Computed values

Q: What does GGA-PBEsol give for the neutral $\mathrm{Ag_{In}}$ defect (site 2 of 2) in NaAgIn$_2$Te$_4$ (I$\bar{4}$, tetragonal) (32-atom cell) (remark: doubtful: the moment doesn't fit the electron count, so bands are partly filled on this k-mesh)?
A: The computed width of the largest electronic gap close to E$_F$ is 0.512 eV and the computed E$_{LUMO}$ − E$_{HOMO}$ is 0.000 eV.

Task: estimate the TPSS result for Mg3ZnO4 (Imm2).
Answer: computed width of the largest electronic gap close to E$_F$ 2.245 eV and computed E$_{LUMO}$ − E$_{HOMO}$ 2.245 eV

Q: What does DSH give for the neutral $\mathrm{Li_{i}}$ defect in NaLiY$_2$F$_8$ (Cmcm, orthorhombic) (24-atom cell)?
A: The computed width of the largest electronic gap close to E$_F$ is 8.826 eV, the computed E$_{LUMO}$ − E$_{HOMO}$ is 3.416 eV, the total spin moment m$_s$ of the cell is 1 μ_B and the max. atomic spin moment m$_s$ is 0.073 μ_B.

Q: What does GW (G₀W₀@HSE06) give for Si substituting for Ge in chalcopyrite ZnGeAs2 (I-42d) (1 in 10)?
A: The computed width of the largest electronic gap close to E$_F$ is 1.342 eV and the computed E$_{LUMO}$ − E$_{HOMO}$ is 1.342 eV.
When undoped ZnGeAs2 (I-42d) is measured, the band gap is 1.15 eV.